* cubic CaMgScIn (#216): r²SCAN mean atomic volume 25 A^3/atom
* In6NP4As (R3): SevenNet-l3i5+D3(BJ) (machine-learned potential) (remark: without LO-TO splitting) ω_max(Γ) 384 cm⁻¹
* GeSiO4 (Cmmm), -1% biaxial strain in the (001) plane: rigid-ion Morse (force field) mean atomic volume 9 A^3/atom
* BaPt (R-3m): GGA-PBEsol (remark: doubtful) frequency of the lowest Γ-point optical mode (negative values denote imaginary frequencies) 56.68 cm⁻¹, phonon-limited basal-plane resistivity at 300 K 67.77 μΩ cm, phonon-limited resistivity along the c axis at 300 K 31.82 μΩ cm, electron-phonon interaction constant lambda 0.268, mean free path of electrons at 300 K 12.05 nm
* trigonal Pb2SnSTe2 (#156), under 1.5 GPa pressure: r²SCAN a-axis lattice constant 4.408 angstrom, unit-cell parameter c 10.76 angstrom, density ρ 7.527 g/cm3, average nearest-neighbor distance 3.065 angstrom, shortest Pb–neighbor distance in the first coordination shell 2.981 angstrom, maximum first-shell Pb–neighbour separation r_max 3.231 angstrom
* cubic Ni2In (#227): OFR2 mean atomic volume 13 A^3/atom [measured: Ni2In (P63/mmc): volume 12.97 Å³/atom (diffraction)]
* cubic V6RhNi (#200): GGA-PBEsol bulk modulus K 227 GPa
* orthorhombic Fr2Rb6Te3Se (#42): GGA-PBEsol (remark: without LO-TO splitting) ω_max(Γ) 94 cm⁻¹
* ScPt2Al (P63/mmc): HSE DOS near EF (about ±0.2 eV) 0.495 states/eV per atom
* Pb2Sn2Se2TeS (Pmm2): r²SCAN highest Γ-point phonon frequency of the simulation cell 193.8 cm⁻¹
* Mg3PbSe4 (Pmmm): HSE theoretical VBM–CBM gap 0.9 eV
* tetragonal MoGa2Al (#139): PET-OMat-S (machine-learned potential) c11 136.5 GPa, c12 166.3 GPa, c13 72.45 GPa, c33 216.4 GPa, c44 52.03 GPa
* tetragonal Nb2Co (#140): GGA-PBEsol (remark: without LO-TO splitting) ω_max(Γ) 322 cm⁻¹
* tetragonal FePtNi (#107), +0.8% isotropic strain within the (110) plane: r²SCAN net magnetic moment μ 1.4 μB/atom
* tetragonal Sr2PdH4 (#139): PBEsol on HSE06 bands with spin–orbit coupling (remark: doubtful) μe,∥c (300 K) 1.099 cm²/Vs
* MoSi2-type Au2Al (I4/mmm), -0.5% biaxial strain in the (001) plane: r²SCAN (remark: without LO-TO splitting) ω_max(Γ) 197 cm⁻¹